DFT results

DFT (PBEsol) run on In3GaAl3P7 (Cm), same cell size and shape as In3GaAl3As7 finished: calculated direct gap Eg,dir = 0.527 eV
HSEsol+SOC run on CaCdO2 (P4/mmm) finished: calculated direct gap Eg,dir = 2.739 eV [experimental value: Cd0.5Ca0.5O (alloy, Fm-3m): optical gap 2.83 eV]
HSE06@PBE run on Rb3BrI2 (P4/mmm) finished: calculated direct gap Eg,dir = 4.609 eV
HSE06@PBE run on RbAuSe (Cmcm) finished: calculated direct gap Eg,dir = 2.898 eV
hybrid DFT (HSE06) run on In4PAs3 (Amm2) finished: calculated direct gap Eg,dir = 0.435 eV
PW91 run on In6P3As2Sb (P-4m2), P = 8 GPa finished: calculated direct gap Eg,dir = 0.377 eV
DFT-LDA run on ordered SnS1.75Se0.25 (Pm), +1.5% axial strain in the [100] direction finished: calculated direct gap Eg,dir = 0.753 eV
DFT-LDA run on SnGe2Te2Se (P1) finished: calculated direct gap Eg,dir = 0.338 eV
RPBE run on ordered In0.25Ga0.25Al0.5Sb (Cm) finished: calculated direct gap Eg,dir = 0.569 eV
DFT (PBEsol) run on ordered Mg0.5Zn0.5WO4 (P2), -0.5% axial strain in the [001] direction finished: calculated direct gap Eg,dir = 3.134 eV
DFT-LDA run on ordered Cd0.5Zn0.5S0.5Se0.5 (P3m1), -1.5% isotropic strain within the (11-20) plane finished: calculated direct gap Eg,dir = 0.757 eV [experimental value: Cd0.5Zn0.5S0.5Se0.5 (wurtzite, P63mc): band gap 2.45 eV (film, 300 K, optical transmission)]
PBE0 run on ordered Hf0.25Zr0.5Ti0.25O2 (I-42m), +3% axial strain in the [100] direction finished: calculated direct gap Eg,dir = 5.920 eV
r2SCAN0 run on Na6SiWO8 (P2), -0.5% biaxial strain in the (100) plane finished: calculated direct gap Eg,dir = 5.574 eV
hybrid DFT (HSE06) run on CsCl-type CsBr (Pm-3m) finished: calculated direct gap Eg,dir = 5.687 eV [experimental value: band gap 7.3 eV]
DFT (PBEsol) run on ZrSiC2 (P63mc), -2.4% isotropic strain within the (0001) plane finished: calculated direct gap Eg,dir = 0.760 eV
DFT (PBE) run on ScYAl2O6 (R32) finished: calculated direct gap Eg,dir = 4.002 eV
vdW-DF-cx run on MgSiP2 (Pna21) finished: calculated direct gap Eg,dir = 1.875 eV [experimental value: MgSiP2 (I-42d): band gap 2.2 eV]
HSEsol run on Hf3GeO8 (Amm2), same cell size and shape as Hf3ZrO8 finished: calculated direct gap Eg,dir = 3.349 eV
hybrid DFT (HSE06) run on wurtzite GaAs finished: calculated direct gap Eg,dir = 1.282 eV [experimental value: GaAs (cubic, F-43m): band gap 1.4 eV (298 K)]
DFT (PBEsol) run on Na3As-type Na3Sb finished: calculated direct gap Eg,dir = 0.430 eV [experimental value: band gap 1.1 eV (α)]
HSE06@PBE run on ordered Mg0.25Cd0.25Zn0.5Se (P3m1), same cell size and shape as MgCdZn2S4 finished: calculated direct gap Eg,dir = 2.198 eV
GW (G0W0 from PBEsol) run on ordered CuIn0.5Ga0.5O2 (P2/m), -3% axial strain in the [100] direction finished: calculated direct gap Eg,dir = 1.872 eV
HSE06@PBE run on Ga7AlSb8 (Pmm2) finished: calculated direct gap Eg,dir = 0.790 eV
DFT (PBEsol) run on Sn2GeSiO8 (Cmm2) finished: calculated direct gap Eg,dir = 1.484 eV
HSE06@PBE run on CuAu-ordered GaP0.5As0.5, +1.6% isotropic strain within the (001) plane finished: calculated direct gap Eg,dir = 1.329 eV [experimental value: GaP0.5As0.5 (alloy, F-43m): smallest direct gap 2.04 eV (polycrystal, 1e+17 carriers per cm³, 300 K, electroreflectance)]
HSEsol run on NaHHf2O5 (Cm) finished: calculated direct gap Eg,dir = 4.406 eV
DFT (PBE) run on AuI, two-dimensional (2D) nanosheet finished: calculated direct gap Eg,dir = 2.313 eV
SCAN run on TeSe2 (P43212) finished: calculated direct gap Eg,dir = 1.074 eV
GFN1-xTB (tight binding) run on CSi9 (I-4), [100], [001] shear strain component = +1.5% finished: calculated direct gap Eg,dir = 1.018 eV
r2SCAN+rVV10 run on CdSnO2 (P4mm), P = 1.5 GPa finished: calculated direct gap Eg,dir = 1.236 eV
HSE06@PBE run on Al2Te3 (R3), [1-100], [0001] shear strain component = +1.5% finished: calculated direct gap Eg,dir = 1.305 eV [experimental value: unstrained Al2Te3 (hexagonal, P63mc): band gap 2.2 eV]
HSE06@PBE run on ordered Mo0.25W0.75S0.5Se1.5, two-dimensional (2D) nanosheet, biaxial in-plane strain ε = +3% finished: calculated direct gap Eg,dir = 1.690 eV